Simulation summary

* AgGe2P3 in Imm2, no. 44: PET-OMAD-S (machine-learned potential) volume per atom 20.6 Å3/atom
* F6ReSr in R-3m, no. 166: SevenNet-0 (machine-learned potential) volume per atom 14.2 Å3/atom
* A15 Nb3Si in Pm-3n, +2.4% uniaxial strain along [001]: PBEsol volume per atom 16.4 Å3/atom; vs measured: unstrained Nb3Si (Pm-3m): volume = 18.79 Å³/atom (diffraction)
* Au3In2Pd3 in Pmmm, no. 47, -0.5% uniaxial strain along [001]: PBEsol volume per atom 16.6 Å3/atom